- zirconium ditelluride (ZrTe2) [C2/m]: optB88-vdW (remark: doubtful: it includes the strain energy of another functional's geometry) formation enthalpy -0.84 eV atom⁻¹; vs experimental value: ZrTe2 (P-3m1): formation enthalpy -1.016 eV/atom (powder, 298.15 K, fluorine combustion calorimetry)
- Sn2SbSe4 [Fdd2]: DFT-PBEsol formation enthalpy -0.31 eV atom⁻¹
- YNi2Zn4, (100) slab, about 10 Å thick, orientation given in the ordered crystal's axes, with mercury in place of the outermost zinc: DFT-r2SCAN (remark: doubtful) density of states N(E) averaged over approximately E_F ± 0.2 eV 0.602 states/eV per atom
- Mn3Pt (111) surface [Pm-3m], 6.2 Å thin film: DFT-HSE06 (remark: doubtful) total magnetic moment per atom 3.12 μ_B/atom